When rock salt ZrN in #225 (-1% isotropic strain within the (001) plane) is calculated with PBE, the calculated VBM–CBM gap is 0.00 eV. As measured, unstrained ZrN (Fm-3m) has a band gap of 0 eV (a metal, no gap).

When zinc-blende CdS in F-43m (-1.2% biaxial strain in the (001) plane) is calculated with PBE, the calculated minimum direct band gap is 1.020 eV. Measurements on unstrained CdS (sphalerite, F-43m) find a band gap of 2.42 eV (298 K).

When tetragonal ZrAg in #129 (at the lattice parameters of TiAg) is calculated with r²SCAN (remark: doubtful), the ρc (phonon-limited, 300 K) is 19.32 μΩ-cm and the e-ph coupling constant is 0.306.

When NaCl-type BaS is calculated with r²SCAN, the calculated VBM–CBM gap is 2.58 eV. Experimentally, it has a band gap of 3.78 eV.

When rock-salt SrO in Fm-3m (-0.5% biaxial strain in the (111) plane) is calculated with PBEsol+D3(BJ), the cell volume per atom is 16.3 Å³/atom. Experiment gives unstrained SrO (Fm-3m) a volume of 17.01 Å³/atom (diffraction).

When white tin (Sn) (+1% isotropic strain within the (001) plane) is calculated with PBEsol, the cell volume per atom is 27.2 Å³/atom. In experiments on unstrained Sn (I41/amd), the volume is 27.05 Å³/atom (diffraction).

When tetragonal W3Ti2 in #139 is calculated with SevenNet-0 (machine-learned potential), the cell volume per atom is 16.0 Å³/atom.

We ran PBEsol on rhombohedral AlBN2 in #160 (+1% [0001] uniaxial strain, lateral dimensions fixed) and found that its strain energy is 1.621 meV/atom and its tension-positive uniaxial stress is 6.586 GPa.